First-principles data

Ta₂S in P4/nmm (spin-unpolarized) was studied in r²SCAN+rVV10, where its ΔEf equals -0.70 eV/atom. Pd₂CuSn in Pmma was studied in r2SCAN meta-GGA, where its ρ equals 10.66 g cm⁻³, its energy above the convex hull of competing phases equals 73 meV atom⁻¹, its E_coh equals 4.16 eV/atom and its D(EF) equals 0.56 per eV per atom. Measurements on Pd2CuSn (cabriite, Pmmm) find a density of 10.73 g/cm³ (X-ray density). CuAl₅S₈ thiospinel was studied in r2SCAN meta-GGA, where its elastic shear modulus equals 51 GPa and its Young's modulus equals 130 GPa. Interstitial O in vanadium(II) sulfide (VS) in P6₃/mmc was studied in r2SCAN meta-GGA, where its binding energy of a single interstitial O atom equals 0.47 eV, its excess volume of the cell with one added O atom over the pristine cell equals 9.7 Å3 and its net spin moment change of the simulation cell after inserting one oxygen atom equals 0.00 μ_B. Ti6TlSn in Pm-3 was studied in r2SCAN meta-GGA, where its ρ equals 6.88 g cm⁻³, its energy above the convex hull of competing phases equals 9 meV atom⁻¹, its E_coh equals 4.38 eV/atom and its D(EF) equals 0.74 per eV per atom. Within the study of a defect in DD-RSH-CAM (with r²SCAN's lattice and size correction), Sn on Cd's site in CdZnSeS in R3m is found to have a donor level below the CBM (DD-RSH-CAM) of 0.70 eV and a depth of the deepest CTL from the closest band edge (DD-RSH-CAM functional) of 0.73 eV. Within r2SCAN meta-GGA, CaCuSi₂ in P2₁/m is found to have a cell volume per atom of 17.6 Å3/atom. Within HSE06 hybrid DFT, Ba4ZrN4 in P-1 is found to have a calculated bandgap of 1.90 eV. Within DD-r²SCANH with spin-orbit coupling, cubic perovskite strontium tin oxide is found to have a calculated bandgap of 4.49 eV. Measurements on SrSnO3 (Pnma) find a band gap of 3.9 eV (powder, 295 K, UV-Vis-NIR reflectance). Within r²SCAN+U, a neutral Cr-site vacancy in TbCrTeO₆ in P3̄1c (remark: 4f moments left out) is found to have a change in net magnetic moment per vacancy of 2 μ_B. Within r²SCAN+U, triiron tetraoxide (Fe₃O₄) in Cmcm is found to have a cell volume per atom of 9.9 Å3/atom. Measurements on Fe3O4 (Fd-3m) find a volume of 10.57 Å³/atom (diffraction). Within r²SCAN+rVV10, MgCd₂Te₃ in I4̄m2 is found to have an elastic shear modulus of 13 GPa and a Young's modulus of 36 GPa. Na₆Sr₁₈CdRu₅O₃₆ in P3̄ was studied in r2SCAN meta-GGA (remark: the magnetic order is undecided), where its net magnetic moment μ equals 0.18 μ_B/atom. Within r2SCAN meta-GGA, YMn₇O₁₂ in Im3̄ is found to have an E(lowest non-FM order) − E(FM) of 5 meV per magnetic atom. Within DFT (PBEsol), Lu₂Ni₂Al in Immm is found to have a ΔEf of -0.58 eV/atom. Within r²SCANh, Ga4SiO8 in C2/m is found to have a ΔEf of -2.27 eV/atom. Within DFT (PBEsol), gallium monotelluride (GaTe) in I4/mmm is found to have a weighted surface energy of the Wulff shape of 0.24 J/m^2, a proportion of the equilibrium particle surface occupied by the dominant facet type of 65 %, an ECS flatness of 1.08, an elongation of the Wulff shape of 1, a sphericity of the Wulff shape of 0.91 and an E_f of a 5 nm nanoparticle of -0.139 eV/atom. Within r²SCAN+rVV10, against HSE06's band edges, Ni on Mg's site in Mg3Se2S in Cc is found to have a donor ionization energy ΔED from the conduction band edge of 3.11 eV, an acceptor charge transition level referenced to the VBM of 2.92 eV and a depth of the defect's deepest level from the nearer band edge of 0.93 eV. A (112)-oriented surface of Ta₄CoBe in P4/mcc (spin-unpolarized) was studied in r2SCAN meta-GGA, where its work function equals 4.22 eV. Sc₃C₄ in P4/mnc was studied in r2SCAN meta-GGA, where its ΔEf equals -0.55 eV/atom. Within r²SCAN, of the electrons alone, at long wavelengths, calcium pyrovanadate (Ca₂V₂O₇) in P1̄ is found to have an optical birefringence of 0.192 and an optical refractive index of 1.943. SrGa2B2O7 in Cmcm was studied in r²SCAN+rVV10, where its net magnetic moment μ equals 0.00 μ_B/atom. KCu4Sb2 in R-3m was studied in DFT (PBEsol), where its ρ equals 6.31 g cm⁻³, its energy above the convex hull of competing phases equals 5 meV atom⁻¹ and its D(EF) equals 0.26 per eV per atom. Within GW (G0W0 from r²SCAN), Ca4N2S in Cmcm is found to have a calculated bandgap of 2.10 eV.